First-principles data

wurtzite InSb (space group P63mc) by DFT (LDA) -> lattice constant a 4.543 Å, lattice constant c 7.479 Å, density 5.877 g/cm³, mean distance to the nearest neighbour 2.788 Å, shortest distance from In to its first shell of neighbours 2.788 Å, longest distance from In to its first shell of neighbours 2.796 Å; vs experiment: InSb (P63mc): a = 4.571, c = 7.522 Å (nanostructure, X-ray diffraction); InSb (zincblende, F-43m): density 5.7751 g/cm³ (300 K)
ordered Ge₁.₅Si₁.₅N₄ (space group C2, No. 5), uniaxially strained by -2% along [001] by DFT-PBEsol -> energy relative to the unstrained cell 2.604 meV/atom, uniaxial stress, positive in tension -3.926 GPa
CdPbRb₂Br₆ (space group P4/mmm, No. 123) by DFT-PBEsol -> density 4.399 g/cm³, mean distance to the nearest neighbour 2.979 Å, lattice constant a 5.724 Å, lattice constant c 11.18 Å, mean distance from the Br site to its first shell of neighbours 2.815 Å
HfGeO₄ (hafnium germanate) (space group Cmmm, No. 65), in the HfSiO₄ lattice by SCAN -> theoretical smallest direct gap 2.472 eV
GeSc₂Te₄ (space group I4̄m2, No. 119) by DFT-PBEsol (remark: doubtful: the gap is so narrow that the bands may be crossed or inverted) -> theoretical smallest direct gap 0.073 eV
L12 FePt₃ (space group Pm3̄m, No. 221) by DFT-PBEsol (remark: not the ground state) -> density 18.53 g/cm³, mean distance to the nearest neighbour 2.728 Å, lattice constant a 3.858 Å, mean distance from the Pt site to its 12 nearest neighbours 2.728 Å; vs experiment: density 18.42 g/cm³ (isoferroplatinum, calculated from X-ray cell), a = 3.866 Å (isoferroplatinum)
ordered Cd₀.₂Zn₀.₈S₀.₆Se₀.₄ (space group R3m, No. 160) by r2SCAN+rVV10 -> hole mass (harmonic mean over directions) 0.413 m_e
TaBiC₂ (space group P3m1, No. 156) by DFT (r2SCAN) -> density of states within about 0.2 eV of the Fermi level 0.327 states/eV per atom
B2 FeV by vdW-DF-cx -> elastic constant C12 217.3 GPa, elastic constant C44 88.81 GPa, largest spin moment on one atom 0.881 μB, Poisson's ratio (Hill average) 0.375, longitudinal speed of sound in a polycrystal 6.618 km/s, transverse speed of sound in a polycrystal 2.957 km/s; vs experiment: ordered moment 1.14 μB (CsCl type, ordered, for Fe, approximate, derived from sublattice moments of 80% ordered sample)
CuO (cupric oxide) (space group Fm3̄m, No. 225), external pressure of 8 GPa by PET-MAD-S 1.6 (machine-learned potential) -> volume 9 Å³ per atom; vs experiment: CuO (C2/c) at ambient pressure: volume 10.13 Å³/atom (diffraction)
SnSe₂ (tin diselenide) (space group I4̄2d, No. 122), in the GeSe₂ lattice by DFT-PBE -> mean distance to the nearest neighbour 2.554 Å, mean distance from the Sn site to its 4 nearest neighbours 2.554 Å
ZrNbCo₄Si₄ (space group C2/m, No. 12) by DFT-PBEsol -> density of states within about 0.2 eV of the Fermi level 0.499 states/eV per atom
D022 niobium trialuminide, +0.75% (001) biaxial strain by DFT-PBEsol -> lattice constant a 3.854 Å, lattice constant c 8.549 Å, density 4.546 g/cm³, mean distance to the nearest neighbour 2.726 Å, shortest distance from Al to its first shell of neighbours 2.726 Å, longest distance from Al to its first shell of neighbours 2.878 Å; vs experiment: unstrained NbAl3 (D0_22, I4/mmm): a = 3.832, c = 8.597 Å (polycrystal, about 0.9 at.% Ni dissolved, X-ray diffraction); unstrained NbAl3 (DO22, I4/mmm): density 4.5 g/cm³ (approximate)
CaRbI₃ (space group Pnma, No. 62) by RPBE (remark: doubtful) -> hole mass (harmonic mean over directions) 0.781 m_e
V₂ZnCdO₇ (space group C2, No. 5), +0.75% (001) biaxial strain by PET-OMat-S (machine-learned potential) -> energy relative to the unstrained cell 0.411 meV/atom, mean in-plane stress, positive in tension 0.655 GPa
smithsonite (ZnCO3) (space group R-3c) by DFT (r2SCAN) -> hole mass (harmonic mean over directions) 1.680 m_e
fluorite-type CuAl₂ by PET-OMat-S (machine-learned potential) -> bulk modulus 95 GPa; vs experiment: CuAl2 (I4/mcm): bulk modulus 117 GPa (powder, equation of state fit)
ordered Si₀.₅Ge₂.₅N₄ (space group Pm, No. 6), +3% (001) biaxial strain by LAK -> electron effective mass 0.28 electron masses
Ag2NiSn (space group P4/nmm), +2% biaxial strain in the (110) plane by vdW-DF2 -> density of states within about 0.2 eV of the Fermi level 0.477 states/eV per atom
Bi₃SbTe₆, free-standing 2D crystal, +0.5% uniaxial strain along the shortest lattice vector by HSE06@PBE -> theoretical band gap 1.2 eV
AgPtAu2 (space group P-6m2) by EAM (force field) -> elastic constant C44 24.80 GPa, Poisson's ratio (Hill average) 0.396, longitudinal speed of sound in a polycrystal 3.327 km/s, transverse speed of sound in a polycrystal 1.379 km/s, elastic Debye temperature 182.5 K
Mo₃S₄Se₂, free-standing 2D crystal by PBE0@PBE (remark: doubtful) -> electron affinity 3.0 eV
BiCu₃S₃ (space group P2₁2₁2₁, No. 19), -2.4% (100) biaxial strain by DFT-PBE -> longest distance from S to its first shell of neighbours 2.618 Å, strain normal to the (100) plane 2.350 %
InSbSTe₂, free-standing 2D crystal, in the BiSbSTe₂ lattice by DFT-PBE (remark: doubtful) -> electron affinity 5.4 eV